Band gap, by material and method

### hexagonal Laves phase ZrAl2
| source | value | notes |
|---|---|---|
| HSE06 | 0.00 eV | calculated |
| MS2 | 0.00 eV | calculated |
| OFR2 | 0.00 eV | calculated |
| LDA | 0.00 eV | calculated |
| PBEsol | 0.00 eV | calculated |
| revTPSS | 0.00 eV | calculated |
| r2SCAN | 0.00 eV | calculated |
| PBE | 0.00 eV | calculated |
| measured | 0 eV | a metal, no gap |

### PtGe2 (Pnnm)
| source | value | notes |
|---|---|---|
| HISS | 0.00 eV | calculated |
| LDA | 0.00 eV | calculated |
| r2SCAN | 0.00 eV | calculated |
| optPBE-vdW | 0.00 eV | calculated |
| BEEF-vdW | 0.00 eV | calculated |
| PBEsol | 0.00 eV | calculated |
| AM05 | 0.00 eV | calculated |
| HSE06 | 0.00 eV | calculated |
| measured | 0 eV | metallic, no gap |

### CeIr2B2 (Fddd)
| source | value | notes |
|---|---|---|
| PBE | 0.00 eV | calculated |
| r2SCAN | 0.00 eV | calculated |
| measured | 0 eV | a metal, no gap |

### C7H8N2O2 (Cc)
| source | value | notes |
|---|---|---|
| r2SCAN+D3(BJ) | 2.06 eV | calculated |
| HSE06+D3 | 2.76 eV | calculated |
| HSEsol | 2.73 eV | calculated |
| AK13 | 2.25 eV | calculated |
| PBEsol+D3(BJ) | 1.94 eV | calculated |
| rVV10 | 1.72 eV | calculated |
| HSE06 | 2.71 eV | calculated |
| r2SCAN+rVV10 | 2.04 eV | calculated |
| measured | 2.49 eV | optical gap, powder, diffuse reflectance |

### CeSn3 (Pm-3m)
| source | value | notes |
|---|---|---|
| r2SCAN | 0.00 eV | calculated |
| PBE | 0.00 eV | calculated |
| r2SCAN+rVV10 | 0.00 eV | calculated |
| PBEsol | 0.00 eV | calculated |
| WC | 0.00 eV | calculated |
| r2SCAN+D3(BJ) | 0.00 eV | calculated |
| measured | 0 eV | AuCu3 type, a metal, no gap |

### Cs2AgIBr2 (Pnma)
| source | value | notes |
|---|---|---|
| HSEsol | 3.79 eV | calculated |
| an optimally tuned hybrid with spin-orbit coupling | 5.53 eV | calculated |
| measured | 3.53 eV | powder, UV-vis absorption |

### Nb2P5 (Pnma)
| source | value | notes |
|---|---|---|
| r2SCAN | 0.00 eV | calculated |
| PBE | 0.00 eV | calculated |
| measured | 0 eV | a metal, no gap |

### RbOs2O6 (Fd-3m)
| source | value | notes |
|---|---|---|
| PBEsol | 0.00 eV | calculated |
| WC | 0.00 eV | calculated |
| revPBE+D3 | 0.00 eV | calculated |
| HSE06 | 0.00 eV | calculated |
| HSE06, corrected for spin-orbit coupling | 0.00 eV | calculated |
| RPBE | 0.00 eV | calculated |
| PBE0 | 0.00 eV | calculated |
| PBE | 0.00 eV | calculated |
| measured | 0 eV | a metal, no gap |

### BiSCl (Pnma)
| source | value | notes |
|---|---|---|
| r2SCAN+rVV10 | 2.15 eV | calculated |
| DD-RSH-CAM with spin-orbit coupling | 2.11 eV | calculated |
| PBE | 1.86 eV | calculated |
| HSE06 | 2.68 eV | calculated |
| DD-r2SCANH with spin-orbit coupling | 2.08 eV | calculated |
| r2SCAN | 2.26 eV | calculated |
| optB86b-vdW | 1.86 eV | calculated |
| measured | 1.89 eV | experimental value quoted from Springer Materials |
| measured | 1.9 eV | powder |

### ZrHg3 (Pm-3m)
| source | value | notes |
|---|---|---|
| WC | 0.00 eV | calculated |
| vdW-DF-cx | 0.00 eV | calculated |
| r2SCAN | 0.00 eV | calculated |
| LDA | 0.00 eV | calculated |
| SCAN | 0.00 eV | calculated |
| PW91 | 0.00 eV | calculated |
| PBE | 0.00 eV | calculated |
| PBEsol | 0.00 eV | calculated |
| measured | 0 eV | a metal, no gap |

### OsSbS (P21/c)
| source | value | notes |
|---|---|---|
| r2SCAN | 1.34 eV | calculated |
| optB88-vdW | 0.99 eV | calculated |
| mBJ | 1.36 eV | calculated |
| PBE | 1.17 eV | calculated |
| vdW-DF3-opt2 | 1.10 eV | calculated |
| LDA | 1.17 eV | calculated |
| mTASK | 1.47 eV | calculated |
| PBEsol | 1.14 eV | calculated |
| measured | 1.2 eV | powder, 300 K, handbook value |

### blossite (Cu2V2O7)
| source | value | notes |
|---|---|---|
| r2SCANh | 2.81 eV | calculated |
| HSE06 | 3.45 eV | calculated |
| r2SCAN+U | 1.40 eV | calculated |
| r2SCAN | 1.38 eV | calculated |
| measured | 2.13 eV | powder, diffuse reflectance |

### CsEuBr3 (Pnma)
| source | value | notes |
|---|---|---|
| r2SCAN+rVV10 | 1.34 eV | calculated |
| HSE06 | 3.32 eV | calculated |
| measured | 2.9 eV | optical gap, powder, diffuse reflectance |

### Zr5Ge3 (P63/mcm)
| source | value | notes |
|---|---|---|
| PBE | 0.00 eV | calculated |
| r2SCAN+rVV10 | 0.00 eV | calculated |
| r2SCAN | 0.00 eV | calculated |
| SCAN | 0.00 eV | calculated |
| MS1 | 0.00 eV | calculated |
| mBEEF | 0.00 eV | calculated |
| PBEsol | 0.00 eV | calculated |
| WC | 0.00 eV | calculated |
| measured | 0 eV | metallic, no gap |

### As2Te3 (P21/c)
| source | value | notes |
|---|---|---|
| G0W0 with spin-orbit coupling | 1.24 eV | calculated |
| DD-RSH-CAM with spin-orbit coupling | 0.99 eV | calculated |
| HSE06 | 1.10 eV | calculated |
| r2SCAN+rVV10 | 0.75 eV | calculated |
| evGW0 | 1.23 eV | calculated |
| r2SCAN | 1.04 eV | calculated |
| HSE06+D3 | 0.60 eV | calculated |
| r2SCAN+D4 | 0.85 eV | calculated |
| measured | 1.0 eV | - |

### Sr2WO5 (Pna21)
| source | value | notes |
|---|---|---|
| HSE06 | 4.49 eV | calculated |
| r2SCAN+U | 3.57 eV | calculated |
| DD-r2SCANH with spin-orbit coupling | 5.44 eV | calculated |
| r2SCAN | 3.46 eV | calculated |
| measured | 4.0 eV | powder, UV-vis diffuse reflectance |